Computed values

With r2SCAN, we obtain for Ba2Os3Ir9P4 (I4mm) a ΔHf of -0.51 eV/atom. Calculations on Na2ZrSe3 (C2/m) with PBE yield a density of 4.22 g/cm^3, a ΔE vs. competing phases of -96 meV per atom and an E_coh of 4.02 eV/atom. Calculations on TiMoB (Cmcm) with r2SCAN yield a ΔHf of -0.63 eV/atom. Calculations on zinc blende HgTe with PBE yield a total magnetic moment per atom of 0.00 μB/atom. With r²SCAN+rVV10, we obtain for Rb2KAuSe2 (R3m) a density of 4.39 g/cm^3 and an E_coh of 3.04 eV/atom. Calculations on K2W3Mo3Te6 (P21/m) with r²SCAN+rVV10 yield a modulus of rigidity of 8 GPa and an elastic modulus (E) of 22 GPa. Calculations on MgFe2Cr3O8 (R-3m) with r2SCAN yield a cell volume per atom of 10.3 Å³ per atom. With r2SCAN, we obtain for Mn2Co4GaAs (P4/mmm) a total magnetic moment per atom of 1.26 μB/atom. In the lab, RhSbTe (pyrite type) shows a density of 8.96 g/cm³ (298 K, X-ray density). With r2SCAN, we obtain for RhSbTe (P213) a density of 8.73 g/cm^3, a ΔE vs. competing phases of -68 meV per atom and an E_coh of 3.97 eV/atom. Calculations on CuCoO(AsO4) (C2/c) with r²SCAN+U yield a ΔHf of -1.16 eV/atom. With r²SCAN+rVV10, we obtain for RbSmSe2 (R-3m) (remark: 4f moments left out) a total magnetic moment per atom of 0.00 μB/atom. Calculations on EuBeF4 (I41/amd) with r2SCAN yield a calculated Eg of 1.06 eV. With r2SCAN, we obtain for VSiC2 (R-3m) a ΔHf of 0.13 eV/atom. Calculations on LiMgGeSe3 (P-31m) with HSEsol yield a calculated Eg of 2.58 eV. Calculations on LaPdAuSn2 (P4/nmm) with r2SCAN yield a ΔHf of -0.76 eV/atom. As measured, B2O3 (P3121) has a volume of 9.05 Å³/atom (diffraction). With HSE06, we obtain for B2O3 (R32) a cell volume per atom of 15.2 Å³ per atom.